Simulation summary

1. double perovskite Sr2AlTaO6 in Fm-3m, +2.4% uniaxial strain along [001]: r2SCAN lowest Γ-point phonon frequency excluding acoustic modes (imaginary reported as negative) -40.57 cm-1
2. SiC in P63/mmc: r2SCAN V/N 8.3 Å³ per atom; vs lab value: SiC (R3m): volume 10.33 Å³/atom (diffraction)
3. MoGe₂ in P6₂22, hexagonal: r2SCAN highest Γ-point phonon frequency of the simulation cell 251.0 cm-1
4. delafossite PdCoO₂: LDA N(E) within ~0.2 eV of E_F 0.177 states/eV per atom, ⟨v_F⟩ 4.756 10⁵ m/s
5. TiS2 in R3m, on the lattice of TiSe2: r2SCAN+D3(BJ) (remark: without LO-TO splitting) top zone-centre optical mode 365 cm-1
6. LaPdSb in F-43m, cubic: PET-OMAD-S (machine-learned potential) V/N 25.8 Å³ per atom
7. Zn₆S₂Te₃Se in Cm, monoclinic: EV93 electron band mass 0.19 m₀
8. SbAu₃ in Pmmn, orthorhombic: HSE06 calculated E_g 0.00 eV
9. HfSn₂S₂Se₄ in P3m1, trigonal: r2SCAN+rVV10 lowest Γ-point phonon frequency excluding acoustic modes (imaginary reported as negative) 17.78 cm-1
10. Zr₄PtCu in I422, tetragonal: WC N(E) within ~0.2 eV of E_F 1.115 states/eV per atom
11. Hf₂Ti₂Al₃ in P6/mmm, hexagonal: mBEEF N(E) within ~0.2 eV of E_F 0.478 states/eV per atom
12. Zr2Zn2GaSn in P-6m2: HSEsol V/N 17.9 Å³ per atom
13. CdCN₂ in R-3m, rhombohedral: HSE06 a 3.578 angstrom, c 14.53 angstrom, ρ_calc 4.715 g cm⁻³, ⟨d_NN⟩ 1.516 angstrom; vs lab value: a = 3.532, c = 14.555 Å (diffraction)
14. Cs2TeO4 in I4/mmm: SevenNet-l3i5 (machine-learned potential) (remark: doubtful: it relaxed to a cell whose proportions differ from the given one's by over 8%) elastic stiffness constant C44 5.90 GPa, Poisson's ratio (Voigt–Reuss–Hill average) 0.156, longitudinal wave speed c_L in a polycrystal 2.725 km s⁻¹, transverse sound velocity v_t of the polycrystalline aggregate 1.740 km s⁻¹, θ_D from the mean sound velocity 206.7 K
15. RbTlAu2I4 in I222: PBEsol B_0 11 GPa
16. LaFe₂C₂ in Fmmm, orthorhombic: r2SCAN N(E) within ~0.4 eV of E_F 0.699 states/eV per atom
17. LaInGaSn in Pmmm: r2SCAN (remark: doubtful) ⟨v_F⟩ 6.200 10⁵ m/s
18. BiAlO₃ in Cm, monoclinic: rev-vdW-DF2 V/N 11.9 Å³ per atom
19. TaPt in Cmcm, orthorhombic, ε_biax = -1.5% in the (010) plane: EAM (force field) strain-induced change in total energy 6.626 meV/atom, average in-plane stress (tensile positive) -4.213 GPa
20. ZrRhPt in P6₃/mmc, hexagonal, keeping the TiRhPt lattice: PBEsol out-of-plane (c-axis) ρλ product 9.673 10⁻¹⁶ Ω m²
21. ScHfCo₄ in F-43m, cubic: SCAN+rVV10 V/N 12.7 Å³ per atom
22. SnSi₃CGe₃ in Amm2, orthorhombic: mBEEF V/N 18.5 Å³ per atom
23. CaSnN₂ in I-42d, tetragonal: PET-OMat-S (machine-learned potential) (remark: doubtful: it relaxed to a cell whose proportions differ from the given one's by over 8%) modulus of rigidity (Hill average) 34.57 GPa, aggregate Young's modulus Y (VRH) 91.02 GPa, elastic stiffness constant C11 188.6 GPa, elastic stiffness constant C12 66.66 GPa, elastic stiffness constant C13 79.44 GPa, elastic stiffness constant C33 68.69 GPa
24. LiSrCuF₆ in P312, trigonal: r2SCAN V/N 13.1 Å³ per atom